Compound; Space group; Method; Remark; top zone-centre optical mode [cm^-1]; observed
sodium cobalt oxide; P4/nmm; HISS; "not the ground state; without LO-TO splitting"; 871; NaCoO2 (R-3m): highest zone-centre phonon = 586 cm⁻¹ (powder, Raman scattering)